Simulation summary

Compound & Symmetry & Case & Method & Result & observed \\
\hline
cubic rubidium lead bromide & Pm-3m & at a pressure of 2 GPa & LDA & a-axis lattice constant 5.621 Å; density ρ 4.978 g/cm³; average distance from each atom to its closest neighbor 3.043 Å; mean Br-site bond distance (CN = 2) 2.811 Å & - \\
monoclinic ordered Li3Ta0.5Nb0.5O8 & C2 & - & PBE & a-axis lattice constant 10.01 Å; cell parameter along the b axis 5.659 Å; cell length c 10.01 Å; density ρ 3.588 g/cm³; average distance from each atom to its closest neighbor 1.697 Å; conventional unit cell angle β 111.2 ° & - \\
SnGe3 & R3m & -0.5% biaxial strain in the (0001) plane & PBEsol & a-axis lattice constant 4.149 Å; cell length c 20.54 Å; density ρ 5.476 g/cm³; average distance from each atom to its closest neighbor 2.502 Å; minimum first-shell distance around Ge 2.453 Å; first-shell Ge bond distance (max.) 2.646 Å & - \\
trigonal ScIn3O6 & P-3m1 & - & PBE & a-axis lattice constant 3.543 Å; cell length c 12.55 Å; density ρ 5.905 g/cm³; average distance from each atom to its closest neighbor 2.143 Å; minimum first-shell distance around O 2.046 Å; first-shell O bond distance (max.) 2.277 Å & - \\
trigonal In8N5P3 & P3m1 & (0001)-plane biaxial strain: -3% & PBE & a-axis lattice constant 3.682 Å; cell length c 25.47 Å; density ρ 6.007 g/cm³; average distance from each atom to its closest neighbor 2.273 Å; minimum first-shell distance around In 2.158 Å; first-shell In bond distance (max.) 2.520 Å & - \\
monoclinic Co2Ag2Al3 & Cm & under uniaxial strain of -2% in the [001] direction & PBE & a-axis lattice constant 11.50 Å; cell parameter along the b axis 2.860 Å; cell length c 6.674 Å; density ρ 6.738 g/cm³; average distance from each atom to its closest neighbor 2.476 Å; minimum first-shell distance around Ag 2.604 Å & - \\
hexagonal InGa2N3 & P63mc & - & r2SCAN & a-axis lattice constant 3.303 Å; cell length c 16.25 Å; density ρ 6.410 g/cm³; average distance from each atom to its closest neighbor 1.974 Å; minimum first-shell distance around Ga 1.926 Å; first-shell Ga bond distance (max.) 2.002 Å & - \\
rhombohedral YVN2Br2 & R3m & at a pressure of 1 GPa & PBE+D3(BJ) & a-axis lattice constant 3.605 Å; cell length c 28.03 Å; density ρ 5.173 g/cm³; average distance from each atom to its closest neighbor 2.244 Å; minimum first-shell distance around Y 2.207 Å; first-shell Y bond distance (max.) 2.337 Å & - \\
rhombohedral MnZnO3 & R32 & - & PBEsol & a-axis lattice constant 4.999 Å; cell length c 13.24 Å; density ρ 5.851 g/cm³; average distance from each atom to its closest neighbor 1.910 Å; minimum first-shell distance around Zn 1.974 Å; first-shell Zn bond distance (max.) 2.218 Å & - \\
monoclinic ordered ThSbTe0.5Se0.5 & P21/m & at a pressure of 3 GPa & r2SCAN & a-axis lattice constant 8.661 Å; cell parameter along the b axis 4.306 Å; cell length c 8.873 Å; density ρ 9.173 g/cm³; average distance from each atom to its closest neighbor 3.091 Å & - \\
MoReS3Se & - & two-dimensional crystal & PBE & a-axis lattice constant 3.171 Å; cell parameter along the b axis 5.564 Å; average distance from each atom to its closest neighbor 2.418 Å; vertical distance between the top and bottom atoms 3.436 Å; minimum first-shell distance around Re 2.374 Å; first-shell Re bond distance (max.) 2.519 Å & - \\
tetragonal Cu2In5 & I4/mmm & at a pressure of 6 GPa & PBE & a-axis lattice constant 3.117 Å; cell length c 28.64 Å; density ρ 8.366 g/cm³; average distance from each atom to its closest neighbor 2.889 Å; minimum first-shell distance around In 2.796 Å; first-shell In bond distance (max.) 3.317 Å & - \\
orthorhombic PtPdSi2 & Pmn21 & under uniaxial strain of +1.5% in the [010] direction & r2SCAN & a-axis lattice constant 3.523 Å; cell parameter along the b axis 5.667 Å; cell length c 6.021 Å; density ρ 9.881 g/cm³; average distance from each atom to its closest neighbor 2.433 Å; minimum first-shell distance around Si 2.423 Å & - \\
cubic Pr2NiTiO6 & Fm-3m & - & PBEsol & a-axis lattice constant 7.649 Å; density ρ 7.190 g/cm³; average distance from each atom to its closest neighbor 2.070 Å; minimum first-shell distance around Ni 1.912 Å; first-shell Ni bond distance (max.) 1.912 Å & - \\
Li2PdFeF7 & Imma & - & PBE+U & a-axis lattice constant 7.620 Å; cell parameter along the b axis 10.66 Å; cell length c 7.101 Å & - \\
hexagonal BiNbSe4 & P-6m2 & - & PBE+D3(BJ) & a-axis lattice constant 3.566 Å; cell length c 13.09 Å; density ρ 7.116 g/cm³; average distance from each atom to its closest neighbor 2.755 Å; minimum first-shell distance around Se 2.628 Å; first-shell Se bond distance (max.) 2.883 Å & - \\
orthorhombic DyZrFeSn4 & Cmcm & - & PBE & a-axis lattice constant 4.235 Å; cell parameter along the b axis 35.43 Å; cell length c 4.272 Å & - \\
monoclinic ordered Cd0.875Hg0.125S & Cm & (010)-plane biaxial strain: +2% & PBEsol & a-axis lattice constant 13.73 Å; cell parameter along the b axis 8.085 Å; cell length c 7.303 Å; density ρ 5.095 g/cm³; average distance from each atom to its closest neighbor 2.539 Å; minimum first-shell distance around Hg 2.561 Å & - \\
orthorhombic Ti3SnO8 & Immm & - & r2SCAN & a-axis lattice constant 6.032 Å; cell parameter along the b axis 6.564 Å; cell length c 6.568 Å; density ρ 4.984 g/cm³; average distance from each atom to its closest neighbor 1.962 Å & - \\
Pb3PSb & P2 & Pmm2 order & PBEsol & a-axis lattice constant 4.417 Å; cell parameter along the b axis 6.805 Å; cell length c 5.599 Å; density ρ 7.640 g/cm³; average distance from each atom to its closest neighbor 2.923 Å & - \\
monoclinic ordered Hf0.5Ti0.5O2 & P21/m & at a pressure of 6 GPa & PBE & a-axis lattice constant 5.251 Å; cell parameter along the b axis 3.350 Å; cell length c 7.418 Å; density ρ 7.612 g/cm³; average distance from each atom to its closest neighbor 1.982 Å; minimum first-shell distance around O 1.952 Å & Hf0.5Ti0.5O2 (Pbcn) at ambient pressure: density = 7.21 g/cm³ \\
orthorhombic MnFe3Ni3Co & Pmm2 & at a pressure of 3 GPa & PBEsol & a-axis lattice constant 3.990 Å; cell parameter along the b axis 7.992 Å; cell length c 5.415 Å; density ρ 8.800 g/cm³; average distance from each atom to its closest neighbor 2.385 Å; minimum first-shell distance around Co 2.391 Å & - \\
trigonal LuYO3 & P3m1 & under uniaxial strain of +1% in the [11-20] direction & PBEsol & a-axis lattice constant 3.584 Å; cell length c 5.736 Å; density ρ 8.049 g/cm³; average distance from each atom to its closest neighbor 2.223 Å; minimum first-shell distance around Lu 2.144 Å; average lateral strain -0.424 % & - \\
orthorhombic Pb2LaNbO6 & Pmm2 & under uniaxial strain of -3% in the [001] direction & PBEsol & a-axis lattice constant 3.988 Å; cell parameter along the b axis 7.998 Å; cell length c 5.289 Å; density ρ 7.305 g/cm³; average distance from each atom to its closest neighbor 2.077 Å; minimum first-shell distance around Pb 2.302 Å & - \\
tetragonal YCu4Al8 & I4/mmm & - & PBE & a-axis lattice constant 8.804 Å; cell length c 5.137 Å; density ρ 4.662 g/cm³; average distance from each atom to its closest neighbor 2.636 Å & a = 8.748, c = 5.146 Å (Mn12Th type) \\
monoclinic hafnium tetrachloride & P2/c & under uniaxial strain of +2% in the [100] direction & PBE+D3(BJ) & a-axis lattice constant 6.433 Å; cell parameter along the b axis 7.345 Å; cell length c 6.189 Å; density ρ 3.868 g/cm³; average distance from each atom to its closest neighbor 2.377 Å; minimum first-shell distance around Cl 2.308 Å & HfCl4 (P2/c): a = 6.327, b = 7.377, c = 6.2 Å (diffraction, on the paper's own axes); unstrained HfCl4 (P2/c): density = 3.9 g/cm³ \\
trigonal YAlN2 & P3m1 & - & PBEsol & a-axis lattice constant 3.447 Å; cell length c 10.88 Å; density ρ 4.269 g/cm³; average distance from each atom to its closest neighbor 2.000 Å; minimum first-shell distance around Al 1.870 Å; first-shell Al bond distance (max.) 2.048 Å & - \\
rhombohedral Li4Fe3NiO8 & R-3m & (0001)-plane biaxial strain: -1.2% & PBEsol & a-axis lattice constant 5.570 Å; cell length c 14.19 Å; density ρ 4.990 g/cm³; average distance from each atom to its closest neighbor 1.954 Å; minimum first-shell distance around Ni 1.971 Å; first-shell Ni bond distance (max.) 1.971 Å & - \\
orthorhombic HfZr4CN4 & Imm2 & - & PBEsol & a-axis lattice constant 3.230 Å; cell parameter along the b axis 4.563 Å; cell length c 16.16 Å; density ρ 8.528 g/cm³; average distance from each atom to its closest neighbor 2.266 Å; minimum first-shell distance around Hf 2.240 Å & - \\
alpha-BaSnP2O8 & - & under uniaxial strain of +2.4% in the [001] direction & PBEsol & a-axis lattice constant 8.180 Å; cell parameter along the b axis 5.228 Å; cell length c 8.066 Å; density ρ 4.306 g/cm³; average distance from each atom to its closest neighbor 1.683 Å; minimum first-shell distance around Sn 2.008 Å & BaSnP2O8 (C2/m): a = 8.214, b = 5.246, c = 7.894 Å (single crystal, single-crystal X-ray diffraction, on the paper's own axes); unstrained BaSnP2O8 (C2/m): density = 4.369 g/cm³ (single crystal, 298 K, X-ray density, single-crystal X-ray diffraction) \\
monoclinic TiPtNi2Si4 & Pm & - & PBEsol & a-axis lattice constant 5.287 Å; cell parameter along the b axis 3.534 Å; cell length c 5.807 Å; density ρ 7.234 g/cm³; average distance from each atom to its closest neighbor 2.322 Å; conventional unit cell angle β 90.81 ° & - \\
cubic nickel hydride & Fm-3m & - & PBE & a-axis lattice constant 3.723 Å; density ρ 7.686 g/cm³; average distance from each atom to its closest neighbor 1.861 Å & a = 3.74 Å (powder, 120 K, neutron diffraction) \\